Simulation summary

| Compound | Space group | Case | Theory | Result | observed |
|---|---|---|---|---|---|
| ordered HfMo₀.₅W₀.₅O₅ | No. 6 | -0.5% biaxial strain in the (001) plane | r2SCAN+rVV10 | calculated lowest direct bandgap 1.458 eV | - |
| MgZnPbMnO₆ | No. 146 | - | DFT-LDA | effective mass of electrons 0.92 m0 | - |
| SrAg2AuGa4 | I4/mmm | +1.2% uniaxial strain along [001] | GGA-PBEsol | density of states within about 0.4 eV of the Fermi energy 0.383 states/eV per atom; axial stress under uniaxial loading (tensile positive) 0.511 GPa | - |
| CV2 | Pbcn | - | r²SCAN | atomic volume 11 Å^3/atom | volume = 10.99 Å³/atom (diffraction) |
| CuPS3 | P42/mnm | at 1 GPa | HSE | calculated band-gap energy 2.4 eV | CuPS3 (P42/mnm) at ambient pressure: band gap = 2.2 eV (298 K, UV-vis diffuse reflectance) |
| Pt4AuNi5 | P4/mmm | spins ferromagnetic | optB86b-vdW | magnetization M 0.4 μB per atom | - |
| Hf₂Nb₃MoN₆ | No. 38 | -1% biaxial strain in the (001) plane | MACE-MPA-0 (machine-learned potential) | atomic volume 11 Å^3/atom | - |
| Cr₂Ru | No. 227 | at 4.5 GPa | DFT-LDA | density of states within about 0.2 eV of the Fermi energy 0.716 states/eV per atom | - |